According to r2SCAN meta-GGA, a neutral Cu-on-Ag antisite in AgCuS [Cmcm] (24-atom cell) has a calculated widest band gap in the vicinity of the Fermi level of 0.450 eV and a calculated occupied-unoccupied gap of 0.450 eV. Measurements on undoped AgCuS (room-temperature orthorhombic (beta), Cmc21) find a band gap of 1.25 eV (powder, 300 K, diffuse reflectance). According to HSE06+D3(BJ), a Cd substitutional on Ga (Cd$_{\mathrm{Ga}}$) (next to 1 In and 3 Se) in GaInSSe [R3m] (1 in 8) has a calculated widest band gap in the vicinity of the Fermi level of 0.976 eV and a calculated occupied-unoccupied gap of 0.000 eV. According to HSE06+D3(BJ), a neutral O interstitial in MgSn2O3 [Pmmn] (24-atom cell) has a calculated widest band gap in the vicinity of the Fermi level of 2.085 eV and a calculated occupied-unoccupied gap of 2.085 eV. According to B3LYP, a neutral Al vacancy (V$_{\mathrm{Al}}$) in Al$_3$Ga$_2$BN$_6$ [R3] (48-atom cell) has a calculated widest band gap in the vicinity of the Fermi level of 2.379 eV, a calculated occupied-unoccupied gap of 1.816 eV, a net spin magnetic moment per cell of 3 Bohr magnetons and a maximum local spin moment of 0.571 Bohr magnetons. At the LDA (VWN) level, W2SeTe3 [P-3m1] shows a calculated widest band gap in the vicinity of the Fermi level of 0.409 eV and a calculated occupied-unoccupied gap of 0.409 eV. According to r2SCAN0, a boron atom occupying a copper lattice site in 2H delafossite copper aluminum oxide (on 1 of 8 sublattice sites) has a calculated widest band gap in the vicinity of the Fermi level of 2.904 eV and a calculated occupied-unoccupied gap of 2.904 eV. At the HSE06 hybrid DFT level, a Na substitutional on Si (Na$_{\mathrm{Si}}$) in stishovite (SiO$_2$) [P4$_2$/mnm] (1 in 16) shows a calculated widest band gap in the vicinity of the Fermi level of 6.238 eV, a net spin magnetic moment per cell of 3 Bohr magnetons and a maximum local spin moment of 0.354 Bohr magnetons. When undoped SiO2 (P42/mnm) is measured, the optical gap is 8.75 eV (single crystal, 290 K, optical absorption threshold). At the HSE06 hybrid DFT level, CuNa$_2$CsS$_2$ [I4mm] shows a calculated widest band gap in the vicinity of the Fermi level of 3.247 eV and a calculated occupied-unoccupied gap of 3.247 eV. At the HSE06 hybrid DFT level, PtFeTi$_2$Sb$_2$ [Fdd2] shows a calculated widest band gap in the vicinity of the Fermi level of 1.595 eV and a calculated occupied-unoccupied gap of 1.595 eV. At the LC-ωPBE level, a neutral O vacancy (V$_{\mathrm{O}}$) (4-fold site) in antarcticite (CaH$_{12}$O$_6$Cl$_2$) (42-atom cell) shows a calculated widest band gap in the vicinity of the Fermi level of 12.30 eV and a calculated occupied-unoccupied gap of 12.30 eV. At the GGA-PBEsol level, a Zr substitutional on Bi (Zr$_{\mathrm{Bi}}$) in Bi$_2$O$_2$S [C2/c] (1 in 16) shows a calculated widest band gap in the vicinity of the Fermi level of 1.343 eV and a calculated occupied-unoccupied gap of 0.000 eV. At the GGA-PBEsol level, a Cr substitutional on Bi (Cr$_{\mathrm{Bi}}$) in rhombohedral FeBiO$_3$ (1 in 8) shows a calculated widest band gap in the vicinity of the Fermi level of 0.672 eV and a calculated occupied-unoccupied gap of 0.672 eV.